Simulation summary

crystal	space group	case	functional	remark	result	experiment
monoclinic Al2O3(001)	C2/c, monoclinic	11.6 Å film	sX-LDA	-	calculated smallest direct gap 5.278 eV	bulk Al2O3 (α, R-3c): band gap = 8.7 eV (single crystal)
monoclinic Sn3ZrS7Se	Pm, monoclinic	-	HISS	-	calculated smallest direct gap 1.989 eV	-
rhombohedral SnGa2I6	R3, rhombohedral	two-dimensional (2D) nanosheet, 2 layers	HSE06+D3	-	calculated smallest direct gap 2.893 eV	-
rhombohedral ZnCd3STe3(11-20)	R3m, rhombohedral	6.6 Å film	LDA	-	calculated smallest direct gap 1.599 eV	-
orthorhombic Sr3SiCl2	Immm, orthorhombic	-	HISS	-	calculated smallest direct gap 0.843 eV; hole mass (harmonic mean over directions) 0.363 m_e	-
monoclinic GaInS2	Cm, monoclinic	two-dimensional (2D) nanosheet, 2 layers	LDA	-	calculated smallest direct gap 2.062 eV	-
rhombohedral Zn3Cd2S2Se3(11-20)	R3m, rhombohedral	8.0 Å film	HSE	-	calculated smallest direct gap 2.705 eV	-
BiF2Cl	Cmcm	-	HSE	-	calculated smallest direct gap 4.667 eV	-
monoclinic WSb2S(110)	C2/m, monoclinic	12.5 Å film	r²SCAN	doubtful: the gap is so narrow that the bands may be crossed or inverted	calculated smallest direct gap 0.183 eV	-
monoclinic AlGa5P4As2(010)	Cm, monoclinic	11.7 Å film	HISS+SOC	-	calculated smallest direct gap 2.525 eV	-
orthorhombic SrCO3(110)	Ama2, orthorhombic	8.0 Å film	r²SCAN	-	calculated smallest direct gap 4.525 eV	-
InAl2PSb2	P3m1	(11-20) surface, 6.4 Å film	HISS	-	calculated smallest direct gap 0.988 eV	-
FrPbBi	Imm2	-	HSE12	-	calculated smallest direct gap 1.213 eV	-
tetragonal NaRbSe(100)	P4/nmm, tetragonal	7.2 Å film	HSEsol	-	calculated smallest direct gap 2.332 eV	-
tetragonal Al4GaAs4Sb	I-4m2, tetragonal	-	SCAN+rVV10	-	calculated smallest direct gap 1.170 eV	-
orthorhombic Al2InAs3(100)	Pmn21, orthorhombic	6.2 Å film	HSE	-	calculated smallest direct gap 1.351 eV	-
monoclinic GaYI4	C2/m, monoclinic	two-dimensional (2D) nanosheet, 3 layers	TASK	-	calculated smallest direct gap 2.215 eV	-
KTlI2	R-3m	(11-20) surface, 12.3 Å film	LDA	-	calculated smallest direct gap 2.507 eV	-
trigonal AlAgSe2(11-20)	P3m1, trigonal	3.7 Å film	HSE	-	calculated smallest direct gap 3.406 eV	bulk AlAgSe2 (I-42d): band gap = 2.55 eV
tetragonal La2BaO2(101)	I4/mmm, tetragonal	4.1 Å film	HSE	-	calculated smallest direct gap 0.410 eV	-
SrTcO3	C2/m	(100) surface, 12.2 Å film	HISS	-	calculated smallest direct gap 2.222 eV	-
monoclinic Mo2WS6	Cm, monoclinic	two-dimensional (2D) nanosheet, 1 layer	HSE12+SOC	-	calculated smallest direct gap 2.100 eV; hole mass (harmonic mean over directions) 0.396 m_e	-
trigonal AlInBP3	P3m1, trigonal	-	rMS-RPBEl	-	calculated smallest direct gap 0.523 eV	-
InAl2Sb3	Cc	(010) surface, 13.3 Å film	HSE	-	calculated smallest direct gap 1.665 eV	-
tetragonal BiLaO2Te(100)	I4mm, tetragonal	8.1 Å film	HSE03	-	calculated smallest direct gap 1.918 eV	-
Ag2InBS4	I-4	(100) surface, 8.3 Å film	HISS	-	calculated smallest direct gap 2.997 eV	-
rhombohedral CuK4RbSb2(11-20)	R-3m, rhombohedral	11.8 Å film	SCAN+rVV10	-	calculated smallest direct gap 0.533 eV	-
monoclinic Mo3S2SeTe3	Cm, monoclinic	-	HSE	-	calculated smallest direct gap 1.702 eV	-
orthorhombic Al2Ga3P4Sb(010)	Imm2, orthorhombic	4.0 Å film	HISS	-	calculated smallest direct gap 1.904 eV	-
trigonal PdLi2I6	P-31m, trigonal	two-dimensional (2D) nanosheet, 2 layers	LDA	-	calculated smallest direct gap 0.897 eV	-
orthorhombic AlIn2As3	Imm2, orthorhombic	-	HSE06@PBE	-	calculated smallest direct gap 0.999 eV	-
orthorhombic CaSr2P4	Fdd2, orthorhombic	-	HSE	-	calculated smallest direct gap 1.685 eV	-